Computed values

## K₃TlNp₂Te₆ (space group #12)
r2SCAN+rVV10 results
volume per atom: 36.8 Å³ per atom

## Ba₃Sb₂O₈ (space group #166)
r²SCAN results
volume per atom: 17.6 Å³ per atom

## Sc₄C₂O (space group #166)
r²SCAN results
volume per atom: 14.5 Å³ per atom

## Zr₆PdIn (space group #200)
r²SCAN results
volume per atom: 21.4 Å³ per atom

## Tl₄PbBr₆ (space group #167)
r2SCAN+rVV10 results
volume per atom: 34.2 Å³ per atom

## K₂MnPO₃F₄ (space group #14)
r2SCAN+U results
volume per atom: 15.5 Å³ per atom
measured: volume = 14.96 Å³/atom (293 K, diffraction)

## Ho₃Ir₂Ge₃ (space group #63)
r²SCAN results
volume per atom: 19.7 Å³ per atom

## Hf₄ZnGa₁₁ (space group #99)
r²SCAN results
volume per atom: 16.6 Å³ per atom

## Zr₄As₃ (space group #220)
r²SCAN results
volume per atom: 19.4 Å³ per atom

## Sr2Ag2US6 (space group C2/m)
r2SCAN+rVV10 results
volume per atom: 25.9 Å³ per atom

## Ba₂La₄CuPtO₁₀ (space group #65)
r2SCAN+U results
volume per atom: 15.5 Å³ per atom

## SrCa₂SiO (space group #123)
r²SCAN results
volume per atom: 22.4 Å³ per atom

## Ti₃Rh₂Au₃ (space group #189)
r²SCAN results
volume per atom: 16.1 Å³ per atom

## RbNaMnI₄ (space group #11)
r2SCAN+U+rVV10 results
volume per atom: 40.0 Å³ per atom

## C₂H₁₂ClNNa₂O₈P₂ (space group #11)
r2SCAN+rVV10 results
volume per atom: 9.9 Å³ per atom
measured: volume = 10.29 Å³/atom (298 K, diffraction)

## Ca₃Sc₂Bi₄ (space group #12)
r2SCAN+rVV10 results
volume per atom: 30.6 Å³ per atom

## HgIn₄Te₃ (space group #31)
r2SCAN+rVV10 results
volume per atom: 37.3 Å³ per atom

## Hf₅NbN₆ (space group #12)
r²SCAN results
volume per atom: 11.5 Å³ per atom

## Sb₂Te₃ (antimony(III) telluride) (space group #12)
r2SCAN+rVV10 results
volume per atom: 33.3 Å³ per atom
measured: Sb2Te3 (R-3m): volume = 31.24 Å³/atom (diffraction)

## LiPdH2F8 (space group P-1)
r2SCAN+rVV10 results
volume per atom: 10.6 Å³ per atom

## Hf₂ZrGeO₈ (space group #121)
r²SCAN results
volume per atom: 10.9 Å³ per atom

## Ni₃Ir₃Ga₂ (space group #47)
r²SCAN results
volume per atom: 12.7 Å³ per atom

## ZrCo₅ (space group #191)
r²SCAN results
volume per atom: 12.9 Å³ per atom

## FeRhAs₄ (space group #10)
r²SCAN results
volume per atom: 16.3 Å³ per atom